Formula, Space group, System, Functional, Remark, Result, experiment
ilmenite sodium niobate(10-17), -, -, r2SCAN, -, surface energy 0.56 J/m², -
pyrochlore La2Hf2O7, Fd-3m, -, r2SCAN, -, shear modulus 95 GPa; Young's modulus 241 GPa, -
HfGeO4 (hafnium germanate), #88, -, r2SCAN, -, bulk modulus 238 GPa, bulk modulus = 242 GPa
PbCa3Se4, #221, -, "AMSET without the carriers' screening of phonons (r2SCAN's bands fitted to HSE06's, with spin-orbit coupling)", -, mobility of electrons at 600 K by AMSET 181 cm²/(V s); peak power factor with electrons at 600 K by AMSET 1.8 μW/(cm K²); Seebeck coefficient with 10¹⁹ electrons per cm³ at 600 K by AMSET -105 μV/K; peak figure of merit with electrons at 600 K for an assumed lattice 0.10; mobility of electrons at 600 K by AMSET along the second-best axis 181 cm²/(V s); rate at which polar phonons scatter electrons in the pure crystal at 600 K 106.6 per ps, -
NbLi3S4, #215, -, r2SCAN, -, bulk modulus 12 GPa, -
CrTlTeO6, #163, -, r2SCAN+U, -, magnetic moment 0.00 μB per atom, -
Zr3Ge2, P4/mbm, (111) surface, r2SCAN, -, work function 4.06 eV, -
double perovskite tricalcium tungstate(001), -, -, r2SCAN, -, surface energy 1.14 J/m², -
Nb3SbTe3, #176, -, r2SCAN+rVV10, -, magnetic moment 0.00 μB per atom, -
AgNa3O2, #72, -, r2SCAN+rVV10, -, shear modulus 32 GPa; Young's modulus 82 GPa, -
ZrTeSe, #11, temperature: 300, r2SCAN+rVV10, without scattering by electrons, lattice thermal conductivity in its best direction at 300 K by the Boltzmann equation in r2SCAN 8.50 W/(m K); mean lattice thermal conductivity with one isotope of each element at 300 K by the Boltzmann equation in r2SCAN 5.62 W/(m K); lattice thermal conductivity along a at 300 K by the Boltzmann equation in r2SCAN 6.86 W/(m K); lattice thermal conductivity along b at 300 K by the Boltzmann equation in r2SCAN 8.50 W/(m K); lattice thermal conductivity along c at 300 K by the Boltzmann equation in r2SCAN 1.28 W/(m K), -
SnSe (tin selenide), #107, -, r2SCAN+rVV10, -, density 6.10 g/cm³; energy above competing phases 40 meV/atom; cohesive energy 3.52 eV/atom, "SnSe (Pnma): density = 6.13 g/cm³, cohesive energy = 619 kJ/mol (heats of formation)"
CuGaCl4, P-42c, -, r2SCAN+rVV10, -, volume 23.6 Å³ per atom, "volume = 24.90 Å³/atom (288 K, diffraction)"
Li3FeV4O12, P1, -, r2SCAN+U, -, bulk modulus 61 GPa, -
ordered Ge0.25Si0.75, #122, -, r2SCAN, -, volume 20.7 Å³ per atom, -
BiLaSrBaO6, #2, -, G₀W₀@r2SCAN (with r2SCAN's spin-orbit coupling added), -, calculated least direct gap by G0W0 with spin-orbit coupling 4.23 eV; calculated excess of the least direct gap over the band gap by G0W0 with spin-orbit coupling 0.27 eV, -